Calculated properties

We ran PET-OMat-S (machine-learned potential) on WMoC (R3m) and found that its C44 is 85.77 GPa, its VRH Poisson's ratio is 0.329, its longitudinal wave speed cL in a polycrystal is 5.742 km/s, its transverse wave speed cT in a polycrystalline solid is 2.896 km/s and its Debye temperature from elastic constants is 416.7 K.
When a neutral Zr-site vacancy (VZr) in Ti₃Zr₂N₅ (C2/m) (30-atom supercell) is calculated with revTPSS, the density of states within about 0.4 eV of the Fermi energy is 0.315 states/eV per atom.
We ran PBE on the (1 1 0) face of hafnium silicate (F4̄3m) (8.7 Å thin film) and found that its theoretical band gap is 0.8 eV. When bulk HfSiO4 (amorphous) is measured, the band gap is 6.0 eV.
When the (112̄0) face of HfSiC₂ (P6₃mc) (8.3 Å thin film) is calculated with PBEsol, the electron affinity is 2.8 eV.
We ran PBE on a neutral Si vacancy (site 2 of 4) in HfTiSi4 (Amm2) (30-atom cell) and found that its density of states within about 0.4 eV of the Fermi energy is 0.285 states/eV per atom.
When the (0 0 1) face of MoWSi₄ (I4₁/amd) (11.7 Å thin film) is calculated with PBEsol, the surface energy per unit area is 2.7 J/m^2.
When N-site C (CN) (site 8 of 8) in GeSi₅N₈ (Pm) (substitution level 1/24) is calculated with r2SCAN, the lattice parameter a is 7.685 Å, the b-axis lattice constant is 2.946 Å, the cell length c is 7.713 Å, the average nearest-neighbor distance at the 3-coordinate dopant site is 1.813 Å and the atomic volume change ΔΩ/Ω0 is 0.893 %.
We ran HSE06@PBE on the (1 1 0) face of elpasolite cesium sodium indium chloride (7.4 Å thin film) and found that its theoretical band gap is 4.6 eV. As measured, bulk Cs2NaInCl6 (Fm-3m) has an optical gap of 4.9 eV (powder, UV-vis absorption).
We ran PBE on the (0 1 0) face of GaCuSeTe (Cc) (12.5 Å thin film) and found that its average nearest-neighbour interatomic distance is 2.463 Å, its film thickness t from the outermost nuclear positions is 10.97 Å and its minimum nearest-neighbour distance is 2.355 Å.
When the (112̄0) face of Li₄Cl₃Br (R3̄m) (5.6 Å thin film) is calculated with PBEsol, the surface energy per unit area is 0.5 J/m^2.
We ran r2SCAN on a neutral native K interstitial (Kᵢ) in K₅Cl₃Br₂ (C2/m) (30-atom supercell, elemental reference states) (remark: doubtful: it includes the strain energy of another functional's geometry) and found that its ΔEf is 2.3 eV.
We ran PBEsol on wurtzite aluminum antimonide and found that its lattice parameter a is 4.349 Å, its cell length c is 7.161 Å, its ρ is 4.212 g cm⁻³, its average nearest-neighbour interatomic distance is 2.668 Å and its minimum nearest-neighbour distance is 2.668 Å. In experiments on AlSb (F-43m), the density is 4.26 g/cm³ (300 K).
We ran PET-OMat-S (machine-learned potential) on AuAg (P4/mmm) and found that its Voigt–Reuss–Hill shear modulus is 21.65 GPa, its VRH-averaged elastic modulus E is 60.93 GPa and its ΔE_mix vs. Fm3̄m Ag and Fm3̄m Au is -73.89 meV/atom.
When the (112̄0) face of rhombohedral germanium telluride (10.6 Å thin film) is calculated with LDA, the VBM depth below vacuum is 5.0 eV.
When La-site Ca (CaLa) in Zn₁₇La₂ (R3̄m) (substitution level 1/4) is calculated with PBEsol, the density of states within about 0.4 eV of the Fermi energy is 0.281 states/eV per atom.
When the (1 1 0) face of zircon-type yttrium orthovanadate (5.0 Å thin film) is calculated with PBEsol, the VBM depth below vacuum is 7.6 eV.